Calculated properties

compound & space group & system & functional & remark & result & expt. \\
\hline
CaMg2Sb2 & No. 164 & under 2 GPa & DFT-LDA & - & volume 26.1 Å³/atom & CaMg2Sb2 (P-3m1) at ambient pressure: volume 28.51 Å³/atom (diffraction) \\
ordered In0.5Al0.5P & No. 115 & -1.6% [110] uniaxial strain & GFN1-xTB (tight binding) & - & volume 23.7 Å³/atom & - \\
WAlN2 & No. 156 & - & TPSS & - & density of states within about 0.2 eV of the Fermi level 0.674 states/eV per atom; mean Fermi velocity 2.402 10⁵ m/s & - \\
SrMg2N2 & No. 164 & (0001) in-plane biaxial strain of +0.8% & DFT-LDA & - & mean electron effective mass 0.51 m_e & - \\
HgZn2S3 & No. 119 & - & Stillinger-Weber (force field) & - & lowest optical phonon at the zone centre (negative if imaginary) 67.69 cm⁻¹ & - \\
AlB3N4 & No. 215 & - & MACE-MPA-0 (machine-learned potential) & - & volume 7.1 Å³/atom & - \\
In2AlNAs2 & No. 119 & - & r2SCAN meta-GGA & - & density 5.341 g/cm³; mean distance to the nearest neighbour 2.345 Å; lattice constant a 3.962 Å; lattice constant c 16.65 Å; mean distance from the N site to its 4 nearest neighbours 2.259 Å & - \\
boron nitride & No. 42 & - & GFN1-xTB (tight binding) & - & volume 9.3 Å³/atom & BN (F-43m): volume 5.91 Å³/atom (diffraction) \\
γ-TiAl & P4/mmm & -1.6% uniaxial strain along [110] & PET-OMAD-S (machine-learned potential) & - & volume 15.7 Å³/atom & - \\
Cu3Au-type ZrIr3 & - & - & DFT-LDA & - & density of states within about 0.2 eV of the Fermi level 0.663 states/eV per atom; mean Fermi velocity 5.348 10⁵ m/s & - \\
In2AlNP2 & No. 44 & - & DFT (PBEsol) & - & shear modulus (Hill average) 39.04 GPa; Young's modulus (Hill average) 102.5 GPa; Poisson's ratio (Hill average) 0.312; Vickers hardness (empirical estimate) 5.895 GPa; longitudinal speed of sound in a polycrystal 5.514 km/s; transverse speed of sound in a polycrystal 2.880 km/s & - \\
Cs2RbBiCl6 & No. 225 & - & DFT (PBEsol) & - & volume 37.7 Å³/atom & - \\
lanthanum monoselenide & No. 225 & cell parameters taken from LaSb & DFT-LDA & - & elastic constant C44 12.51 GPa; Poisson's ratio (Hill average) 0.237; longitudinal speed of sound in a polycrystal 3.061 km/s; transverse speed of sound in a polycrystal 1.797 km/s; elastic Debye temperature 185.0 K & unstrained LaSe (NaCl type, Fm-3m): Debye temperature 231 K (calorimetric, from specific heat at helium temperatures) \\
CuAl3 & No. 65 & - & DFT (PBE) & - & density of states within about 0.2 eV of the Fermi level 0.349 states/eV per atom; mean Fermi velocity 10.54 10⁵ m/s & - \\
In2AlSb3 & No. 156 & - & GW (G₀W₀@PBE) & - & calculated smallest direct gap 0.687 eV & - \\
alpha-molybdenum diboride & No. 191 & under 12 GPa & PET-MAD-S 1.6 (machine-learned potential) & - & lowest optical phonon at the zone centre (negative if imaginary) 357.3 cm⁻¹ & - \\
BeZnS2 & No. 156 & +2% [0001] uniaxial strain & rSCAN & - & hole mass (harmonic mean over directions) 0.563 m_e; energy relative to the unstrained cell 3.581 meV/atom; uniaxial stress, positive in tension 3.494 GPa & - \\
half-Heusler LiInGe & No. 216 & - & vdW-DF-cx & - & formation energy -0.25 eV/atom & - \\
Hf2Ge & No. 140 & (001) in-plane biaxial strain of +2.4% & PET-OMAD-S (machine-learned potential) & - & energy relative to the unstrained cell 14.46 meV/atom; mean in-plane stress, positive in tension 5.121 GPa & - \\
TiSiC2 & No. 156 & - & PET-OMAD-S (machine-learned potential) & - & bulk modulus 180 GPa & - \\
lithium zinc thiophosphate & No. 82 & - & DFT (PBEsol) & - & volume 20.8 Å³/atom & volume 20.96 Å³/atom (diffraction) \\
zinc-blende AlP & F-43m & -1.6% biaxial strain in the (110) plane & DFT-LDA & - & lowest optical phonon at the zone centre (negative if imaginary) 453.1 cm⁻¹ & - \\
TiAgAl2 & No. 187 & - & vdW-DF2 & - & density of states within about 0.2 eV of the Fermi level 0.486 states/eV per atom; mean Fermi velocity 3.745 10⁵ m/s & - \\
TaTiMoP3 & No. 156 & - & r2SCAN meta-GGA & without LO-TO splitting & highest zone-center phonon frequency 401 cm-1 & - \\
AgAu3 & P-3m1 & - & DFT (PBEsol) & - & resistivity times mean free path, ρλ (in the basal plane) 8.121 10⁻¹⁶ Ω m²; resistivity times mean free path, ρλ (along c) 11.08 10⁻¹⁶ Ω m² & - \\
ZnGeN2 & R-3m & - & PET-MAD-S 1.6 (machine-learned potential) & - & volume 9.5 Å³/atom & ZnGeN2 (Pna21): volume 11.40 Å³/atom (diffraction) \\
HfTaCu2 & No. 187 & - & DFT (PBEsol) & - & elastic constant C13 105.3 GPa; elastic constant C33 232.1 GPa; elastic constant C44 44.97 GPa; Drude plasma energy (mean over directions) 4.541 eV; Drude plasma energy (in the basal plane) 4.587 eV; Drude plasma energy (along c) 4.449 eV & - \\
In2GaN3 & P-3m1 & on the lattice of Sc2GaN3 & DFT (PBEsol) & doubtful & hole mass (harmonic mean over directions) 0.582 m_e & - \\
ordered CdS0.5Te0.5 & No. 160 & - & DFT (PBEsol) & - & shear modulus (Hill average) 15.04 GPa; Young's modulus (Hill average) 40.91 GPa; elastic constant C11 73.19 GPa; elastic constant C12 37.11 GPa; elastic constant C13 34.53 GPa; elastic constant C33 80.20 GPa & - \\
InGa2N3 & No. 119 & - & DFT (PBEsol) & - & elastic Debye temperature 505.8 K & - \\
ordered AlP0.5As0.5 & No. 160 & - & PET-OMAD-S (machine-learned potential) & - & formation energy -0.49 eV/atom & - \\
NbV & No. 221 & - & PET-OMat-S (machine-learned potential) & - & elastic constant C11 201.5 GPa; elastic constant C12 142.7 GPa; elastic constant C44 -26.73 GPa & - \\